{"formula": "cubic Zr4CN3", "sg": "Pm-3m", "xc": "DFT (r2SCAN)", "volume [Å³/atom]": 12.3}
{"formula": "L12 PdCu3", "sg": "Pm-3m", "case": "+0.8% biaxial strain in the (001) plane", "xc": "WC", "remark": "doubtful", "mean Fermi velocity [10⁵ m/s]": 6.948}
{"formula": "orthorhombic Li2PdO2", "sg": "Immm", "case": "-0.75% uniaxial strain parallel to [010]", "xc": "DFT-PBEsol", "remark": "doubtful", "hole mass (harmonic mean over directions) [m_e]": 2.254}
{"formula": "tetragonal AlBAs2", "sg": "P-4m2", "xc": "HSE06@PBE", "computed band gap [eV]": 1.32}
{"formula": "beta-lead difluoride", "experimental value": "a = 5.93 Å (CaF2 type (C1), phase stable above 200 C), density = 7.79 g/cm³ (fluorite, 300 K, X-ray density)", "xc": "DFT-PBEsol", "lattice constant a [Å]": 5.893, "density [g/cm³]": 7.959, "mean distance to the nearest neighbour [Å]": 2.552, "mean distance from Pb to its 8 nearest neighbours [Å]": 2.552}
{"formula": "orthorhombic NbMo3", "sg": "Cmmm", "xc": "DFT-PBEsol", "bulk modulus [GPa]": 256}
{"formula": "graphite (carbon)", "sg": "P63/mmc", "experimental value": "shear modulus = 9.7 GPa (graphite, polycrystal, 298 K, isotropic graphite, extrapolated to zero porosity), Young's modulus = 1000 GPa (graphite, single crystal, whisker, tensile along whisker axis), C11 = 1109 GPa (graphite), C12 = 139 GPa (single crystal, 300 K), C13 = 15 GPa (graphite, 298 K, highly ordered pyrolytic graphite, in air), C33 = 36.5 GPa", "xc": "rev-vdW-DF2", "shear modulus (Hill average) [GPa]": 118.5, "Young's modulus (Hill average) [GPa]": 285.3, "elastic constant C11 [GPa]": 1069, "elastic constant C12 [GPa]": 184.5, "elastic constant C13 [GPa]": -4.20, "elastic constant C33 [GPa]": 42.93}
{"formula": "hcp elemental magnesium", "case": "at 1 GPa", "xc": "LAK", "mean Fermi velocity [10⁵ m/s]": 10.47}
{"formula": "tetragonal RhSe2 (rhodium diselenide)", "sg": "P42/mnm", "experimental value": "RhSe2 (Pa-3): volume = 17.84 Å³/atom (diffraction)", "xc": "vdW-DF-cx", "volume [Å³/atom]": 20.4}
{"formula": "hexagonal BN (boron nitride)", "sg": "P-6m2", "case": "(0001) biaxial strain, ε = -2%", "xc": "DFT (LDA)", "energy relative to the unstrained cell [meV/atom]": 25.90, "mean in-plane stress, positive in tension [GPa]": -25.11}
{"formula": "antifluorite disodium selenide", "case": "at 2 GPa", "xc": "PET-OMat-S (machine-learned potential)", "mean lattice thermal conductivity at 300 K [W/(m K)]": 5.639, "mean lattice thermal conductivity at 300 K with a single isotope of each element [W/(m K)]": 5.715}
{"formula": "trigonal InBP2", "sg": "P3m1", "xc": "DFT-PBEsol", "density [g/cm³]": 4.398, "mean distance to the nearest neighbour [Å]": 2.123, "lattice constant a [Å]": 3.600, "lattice constant c [Å]": 6.311, "mean distance from the B site to its 4 nearest neighbours [Å]": 2.108}
{"formula": "TiIn2", "sg": "P4/mmm", "xc": "DFT (r2SCAN)", "density of states within about 0.4 eV of the Fermi level [states/eV per atom]": 0.558, "spin polarisation near the Fermi level [%]": -5.01, "largest spin moment on one atom [μB]": 0.679}
{"formula": "wurtzite CdS", "sg": "P63mc", "experimental value": "band gap = 2.5 eV (wurtzite, bulk)", "xc": "DFT (LDA)", "computed band gap [eV]": 1.02}
{"formula": "tetragonal Y2BiAs", "sg": "P4/mmm", "xc": "DFT (LDA)", "computed band gap [eV]": 0.00}
{"formula": "tetragonal TiTaCN", "sg": "P4/mmm", "xc": "DFT-PBEsol", "bulk modulus [GPa]": 321}
{"formula": "orthorhombic ordered Nb0.5Ta0.5Mo", "sg": "Cmmm", "xc": "DFT (LDA)", "computed band gap [eV]": 0.00}
{"formula": "rhombohedral SrSi2 (strontium disilicide)", "sg": "R-3m", "xc": "DFT-PBEsol", "elastic constant C13 [GPa]": 23.05, "elastic constant C33 [GPa]": 135.1, "elastic constant C44 [GPa]": 41.92, "Drude plasma energy (mean over directions) [eV]": 2.303, "Drude plasma energy (along c) [eV]": 2.757, "resistivity times mean free path, ρλ (mean over directions) [10⁻¹⁶ Ω m²]": 42.05}
{"formula": "AlB2-type HfB2", "sg": "P6/mmm", "case": "-2.4% uniaxial strain along [0001], other dimensions held", "xc": "LDA (VWN)", "density of states within about 0.2 eV of the Fermi level [states/eV per atom]": 0.105}
{"formula": "CsCl-type TiRu", "case": "at 9 GPa", "xc": "DFT-PBE", "density of states within about 0.2 eV of the Fermi level [states/eV per atom]": 0.268, "mean Fermi velocity [10⁵ m/s]": 6.656}
{"formula": "Nb (columbium)", "xc": "DFT-PBEsol", "density of states within about 0.4 eV of the Fermi level [states/eV per atom]": 1.341, "highest zone-centre vibration of the computed cell [cm⁻¹]": 222.5}
{"formula": "Ga2PSb", "sg": "P-4m2", "xc": "DFT-PBEsol", "volume [Å³/atom]": 24.1}
{"formula": "rock-salt strontium monotelluride", "case": "at 2 GPa", "xc": "DFT-PBEsol", "volume [Å³/atom]": 34.2}
{"formula": "rock-salt strontium monoxide", "case": "at 3 GPa", "experimental value": "SrO (Fm-3m) at ambient pressure: transverse speed of sound = 3.43 km/s (300 K, Hill average of single-crystal elastic constants); SrO (rock salt, Fm-3m) at ambient pressure: longitudinal speed of sound = 5.817 km/s (single crystal, 298 K, Hill average from single-crystal constants, ultrasonic pulse), Debye temperature = 446 K (calorimetric, from very high temperature heat capacity)", "xc": "PET-OMAD-S (machine-learned potential)", "longitudinal speed of sound in a polycrystal [km/s]": 5.802, "transverse speed of sound in a polycrystal [km/s]": 3.350, "elastic Debye temperature [K]": 436.9}
{"formula": "trigonal TiMoC", "sg": "P3m1", "xc": "DFT-PBEsol", "lattice constant a [Å]": 2.986, "lattice constant c [Å]": 4.776, "density [g/cm³]": 7.015, "mean distance to the nearest neighbour [Å]": 2.100}
{"formula": "cubic KMgCl3 (potassium magnesium trichloride)", "sg": "Pm-3m", "xc": "DFT-PBEsol", "remark": "without LO-TO splitting", "highest zone-center phonon frequency [cm-1]": 292}
{"formula": "ZnBr2", "sg": "R-3m", "experimental value": "ZnBr2 (I41/acd): volume = 29.42 Å³/atom (diffraction)", "xc": "PBE+D3(BJ)", "volume [Å³/atom]": 25.2}
{"formula": "monoclinic FeAsS (iron arsenide sulfide)", "sg": "P21/c", "experimental value": "volume = 14.62 Å³/atom (diffraction)", "xc": "PET-OMAD-S (machine-learned potential)", "volume [Å³/atom]": 13.9}
{"formula": "fluorite-type AuGa2", "experimental value": "electron–phonon coupling constant = 0.442 (fluorite, single crystal, by McMillan's formula, from measured Tc, assuming mu* = 0.1)", "xc": "DFT (r2SCAN)", "electron-phonon coupling constant λ": 0.570, "electrons' mean free path at 300 K [nm]": 11.03}
{"formula": "LiF (lithium fluoride)", "experimental value": "volume = 8.17 Å³/atom (diffraction)", "xc": "DFT-PBE", "volume [Å³/atom]": 8.3}
{"formula": "zinc-blende BeSe", "sg": "F-43m", "xc": "DFT-PBEsol", "mean electron effective mass [m_e]": 0.34}
{"formula": "CdCl2-type CdBr2", "sg": "R-3m", "case": "+3% uniaxial strain along [11-20]", "xc": "PET-OMat-S+D3(BJ) (machine-learned potential)", "mean lattice thermal conductivity at 300 K [W/(m K)]": 1.390, "lattice thermal conductivity across the c axis at 300 K [W/(m K)]": 1.830, "lattice thermal conductivity along the c axis at 300 K [W/(m K)]": 0.511, "mean lattice thermal conductivity at 300 K with a single isotope of each element [W/(m K)]": 1.394}